DFT results

IrO2 (P42/mnm) by PBEsol → density of states within about 0.2 eV of the Fermi level 0.484 states/eV per atom
AgTi$_2$ (I4/mmm) by PBEsol → density of states within about 0.2 eV of the Fermi level 0.721 states/eV per atom, mean Fermi velocity 3.260 10⁵ m/s
CoMo$_2$PtSi$_2$ (R$\bar{3}$m) by PBE → density of states within about 0.2 eV of the Fermi level 0.829 states/eV per atom
CoSiTi (P$\bar{6}$2m) by optB88-vdW → density of states within about 0.2 eV of the Fermi level 0.737 states/eV per atom
N$_2$TiW (P4/mmm) by LAK → density of states within about 0.2 eV of the Fermi level 0.490 states/eV per atom
HfN$_3$TiZr (P3m1), +2.4% (0001) biaxial strain, out-of-plane dimension fixed by r2SCAN → density of states within about 0.2 eV of the Fermi level 0.367 states/eV per atom, energy relative to the unstrained cell 22.76 meV/atom, mean in-plane stress, positive in tension 13.41 GPa
GePd$_6$Si$_2$ (P$\bar{6}$) by r2SCAN → density of states within about 0.2 eV of the Fermi level 0.222 states/eV per atom
NbS$_2$Te$_2$W (P$\bar{6}$m2) by PBEsol → density of states within about 0.2 eV of the Fermi level 0.664 states/eV per atom
AlCoIrTa (P4mm) by LDA → density of states within about 0.2 eV of the Fermi level 0.591 states/eV per atom, mean Fermi velocity 4.653 10⁵ m/s
Ge$_4$LaLiZn$_4$ (P4mm), +3% uniaxial deformation along [110], cell otherwise fixed by TPSS → density of states within about 0.2 eV of the Fermi level 0.196 states/eV per atom
AlBrLiP (R3m) by r2SCAN+rVV10 → density of states within about 0.2 eV of the Fermi level 0.218 states/eV per atom, mean Fermi velocity 2.396 10⁵ m/s
CsCl-type AgMg by AM05 → density of states within about 0.2 eV of the Fermi level 0.279 states/eV per atom, mean Fermi velocity 12.85 10⁵ m/s, elastic constant C12 60.33 GPa; vs observed: C12 56.35 GPa (single crystal, 300 K, ultrasonic pulse-echo)
HfMoS$_4$ (P$\bar{6}$m2), in the MoReS$_4$ lattice by PBE+D3(BJ) → density of states within about 0.2 eV of the Fermi level 0.164 states/eV per atom
CoMn$_2$Ni (P2/m), under biaxial strain of -2.4% in the (001) plane by r2SCAN → density of states within about 0.2 eV of the Fermi level 1.413 states/eV per atom, mean Fermi velocity 2.912 10⁵ m/s
rock-salt ZrN (Fm-3m), -2.4% uniaxial strain along [001], other dimensions held by PBEsol → density of states within about 0.2 eV of the Fermi level 0.322 states/eV per atom, mean Fermi velocity 10.33 10⁵ m/s
WReSe4 (Cm), +1.6% biaxial strain in the (100) plane by PBEsol → density of states within about 0.2 eV of the Fermi level 0.424 states/eV per atom
InBNSb (R3m), +1.5% uniaxial strain along [11-20], other dimensions held by PBEsol → density of states within about 0.2 eV of the Fermi level 0.128 states/eV per atom, energy relative to the unstrained cell 2.075 meV/atom, uniaxial stress, positive in tension 2.578 GPa
C$_3$NbTa$_2$ (Immm), under +1.8% shear between [100] and [010] by LDA → density of states within about 0.2 eV of the Fermi level 0.306 states/eV per atom, energy relative to the unstrained cell 1.948 meV/atom, shear stress 3.275 GPa
GaMn$_2$Rh (P4/mmm) by LDA → density of states within about 0.2 eV of the Fermi level 0.957 states/eV per atom, mean Fermi velocity 2.441 10⁵ m/s, spin polarisation near the Fermi level -26.32 %, largest spin moment on one atom 3.083 μB
Al$_7$Cu (Pmmm) by WC → density of states within about 0.2 eV of the Fermi level 0.392 states/eV per atom
Ag$_3$Cd (Pnnm), under biaxial strain of +0.5% in the (100) plane by PBEsol → density of states within about 0.2 eV of the Fermi level 0.272 states/eV per atom, energy relative to the unstrained cell 0.344 meV/atom, mean in-plane stress, positive in tension 0.773 GPa
Fe$_5$Pt$_3$ (Im$\bar{3}$m) by AM05 → density of states within about 0.2 eV of the Fermi level 1.396 states/eV per atom, spin polarisation near the Fermi level -78.95 %, largest spin moment on one atom 2.937 μB
AlGaLa$_2$S$_6$ (P4/mmm) by LDA (remark: doubtful) → density of states within about 0.2 eV of the Fermi level 0.187 states/eV per atom
monoclinic NaScMn4As4 (C2/m), -1% biaxial strain parallel to (010) by PBE → density of states within about 0.2 eV of the Fermi level 0.547 states/eV per atom, spin polarisation near the Fermi level -17.37 %, largest spin moment on one atom 1.939 μB
MnP-type iron arsenide, under biaxial strain of +1.2% in the (010) plane by PBE (remark: doubtful) → density of states within about 0.2 eV of the Fermi level 0.245 states/eV per atom
PtSSe (C2/m), +1.5% biaxial strain in the (010) plane by LDA (remark: doubtful: the result may owe much to the strain of another method's geometry) → density of states within about 0.2 eV of the Fermi level 0.161 states/eV per atom
Mo$_2$N$_4$WZr (P2/m) by LDA (VWN) → density of states within about 0.2 eV of the Fermi level 0.442 states/eV per atom
BF$_4$InSe (F$\bar{4}$3m) by r2SCAN (remark: doubtful) → density of states within about 0.2 eV of the Fermi level 0.082 states/eV per atom
AlCoCuZn (P4mm), at a pressure of 8 GPa by PBE → density of states within about 0.2 eV of the Fermi level 0.421 states/eV per atom, mean Fermi velocity 4.861 10⁵ m/s, spin polarisation near the Fermi level 10.10 %, largest spin moment on one atom 0.155 μB
1T-vanadium disulfide, in the PtS$_2$ lattice by PBE+D3(BJ) → density of states within about 0.2 eV of the Fermi level 0.947 states/eV per atom, mean Fermi velocity 1.784 10⁵ m/s, spin polarisation near the Fermi level 85.14 %, largest spin moment on one atom 1.189 μB
yttrium monotelluride (P$\bar{6}$m2), under biaxial strain of +1.5% in the (0001) plane by SCAN → density of states within about 0.2 eV of the Fermi level 1.327 states/eV per atom, mean Fermi velocity 2.764 10⁵ m/s, energy relative to the unstrained cell 4.087 meV/atom, mean in-plane stress, positive in tension 1.583 GPa
hafnium ditelluride (P$\bar{3}$m1), under biaxial strain of +3.6% in the (0001) plane by PBE+D3(BJ) → density of states within about 0.2 eV of the Fermi level 0.232 states/eV per atom, mean Fermi velocity 4.034 10⁵ m/s, energy relative to the unstrained cell 18.33 meV/atom, mean in-plane stress, positive in tension 2.756 GPa